Calculations on PbFCl-type LaSF with LDA yield a volume of 18.2 Å3/atom. As measured, it has a volume of 19.09 Å³/atom (diffraction).
With SevenNet-l3i5 (machine-learned potential), we obtain for Hf3Zn5 (Pmmm, no. 47) a volume of 17.5 Å3/atom.
Calculations on MgLa2ZrO6 (R-3, no. 148) (+1% biaxial strain in the (0001) plane) with GAM yield a volume of 13.9 Å3/atom.
With HSE06+D3, we obtain for C4H4O2 (P21) a volume of 10.2 Å3/atom. In the lab, C4H4O2 (P21) shows a volume of 10.63 Å³/atom (190 K, diffraction).